DFT results

formula; symmetry; case; theory; remark; V/N [Å^3/atom]; experiment
hexagonal NbCu2Al; P63/mmc; -; SevenNet-0 (machine-learned potential); -; 14.6; -
rhombohedral NaGeCl3; R3c; -; rSCAN; -; 29.5; -
tetragonal K2CaMgAs2; P-4m2; -; r²SCAN; -; 29.9; -
trigonal BaHfP2O8; P-3m1; +1.5% biaxial strain in the (0001) plane; MACE-MPA-0 (machine-learned potential); -; 16.0; -
hexagonal ZrSe; P63/mmc; -; PBEsol; -; 19.3; -
Ruddlesden-Popper Ba2RuO4; -; -; r²SCAN; -; 15.1; -
tetragonal Ag2CdGeTe4; I-42m; -; PET-OMAD-S (machine-learned potential); -; 31.4; -
tetragonal TaPO5; P4/nmm; at 20 GPa; PBEsol; -; 10.7; TaPO5 (P21/c) at ambient pressure: volume = 14.08 Å³/atom (diffraction)
triclinic BaCaGe4Se10; P1; -; PBEsol; -; 26.7; -
hexagonal ZrSiO4; P63mc; -; rigid-ion Morse (force field); -; 24.4; ZrSiO4 (I41/amd): volume = 10.90 Å³/atom (diffraction)
hexagonal LiVI3; P63/mmc; -; HSE06; not the ground state; 37.3; -
tetragonal Ti4IrAu; P4/mmm; -; r2SCAN+SOC; -; 16.1; -
In4NPAs2; P3m1; +1.5% biaxial strain in the (10-10) plane; GFN1-xTB (tight binding); -; 25.0; -
monoclinic ZnAu2Sn; Pm; -; PBEsol; -; 19.0; -
orthorhombic AlB3P2As2; Cmm2; -; PBEsol; -; 14.7; -
Ta3Se; Pm-3n; -; r2SCAN+SOC; -; 17.2; -
monoclinic NaLiZrSe3; C2/m; +1.6% biaxial strain in the (001) plane; PBEsol; -; 22.2; -
monoclinic CoPt3; C2/m; +2.4% biaxial strain in the (001) plane; r²SCAN; -; 14.8; unstrained CoPt3 (Pm-3m): volume = 14.06 Å³/atom (diffraction)
CsRb2BiF6; R3; -; r²SCAN; -; 23.3; -
BaSe3; Cmcm; -; r²SCAN; -; 34.3; BaSe3 (P-421m): volume = 28.15 Å³/atom (diffraction)
rhombohedral Ru2CoAl4; R-3m; -2% uniaxial strain along [11-20]; PBEsol; -; 13.9; -
tetragonal Zn2GeO4; I-42m; -; r²SCAN; -; 13.1; Zn2GeO4 (R-3): volume = 13.41 Å³/atom (diffraction)
tetragonal Au3PtGa4; P4/mmm; -; r2SCAN+SOC; -; 16.5; -
hexagonal Sc2AsTe; P63/mmc; -3% biaxial strain in the (0001) plane; TM; -; 21.6; -